At the HSE06@PBE level, rhombohedral Mg2SnGeO6 (space group R3) (under uniaxial strain of +1% in the [11-20] direction) shows a theoretical band gap of 4.60 eV.
According to HSE06@PBE, cubic Ba2HfZrO6 (space group Fm-3m) (under uniaxial strain of +3% in the [110] direction) has a theoretical band gap of 4.93 eV.
At the hybrid DFT (HSE06) level, K2OsMoO6 (space group P4/mmm) shows a theoretical band gap of 0.00 eV.
According to DFT (PBEsol), cubic SrTiO3 (space group Pm-3m) (+2% biaxial strain in the (110) plane) has a theoretical band gap of 1.63 eV. In experiments on unstrained SrTiO3 (Pm-3m), the band gap is 3.2 eV (powder, photoelectrochemical photocurrent spectrum).
According to PBE0@PBE, monoclinic GeSiO4 (space group C2) (at 3 gigapascals) has a theoretical band gap of 7.13 eV.
At the DFT (PBE) level, cubic K2CuPCl6 (space group Fm-3m) shows a theoretical band gap of 0.17 eV.
According to PW91, orthorhombic Ti2SnO6 (space group C222) has a theoretical band gap of 3.62 eV.
At the DFT (PBE) level, SnSi3O8 (space group C2/m) (at 9 GPa) shows a theoretical band gap of 3.79 eV.